Simulation summary

MnF$_{3}$ (Pm$\bar{3}$m), AFM stacking of FM (111) layers by r2SCAN => net spin moment 0.0 Bohr magnetons per atom
PtU (Cmcm) by WC (remark: doubtful: a label or description may not fit the structure that was computed) => net spin moment 0.4 Bohr magnetons per atom; vs expt.: saturation moment per atom = 0.1 μB (CrB type, approximate, magnetization)
Ba2MnS4 (Fmmm) by PBEsol (remark: not the ground state) => net spin moment 0.0 Bohr magnetons per atom
Ni$_{2}$PbCl$_{6}$ (P$\bar{3}$1m) by LDA => net spin moment 0.4 Bohr magnetons per atom
FeBa$_{2}$F$_{6}$ (I4/mmm), AFM stacking of FM (101) layers by r2SCAN => net spin moment 0.0 Bohr magnetons per atom
CrAgTe4 (P2/m) by HSE06 => net spin moment 0.0 Bohr magnetons per atom
TaWCr2C4 (C2/m), on the lattice of TaWV2C4 by HSE06 => net spin moment 0.6 Bohr magnetons per atom
Sn$_{2}$Fe$_{3}$ (R$\bar{3}$m), 1.5 GPa by r2SCAN => net spin moment 1.4 Bohr magnetons per atom; vs expt.: Sn2Fe3 (R-3m): net moment = 1.26 μB/atom (roughly, at 5 K, by magnetometry, on a single crystal)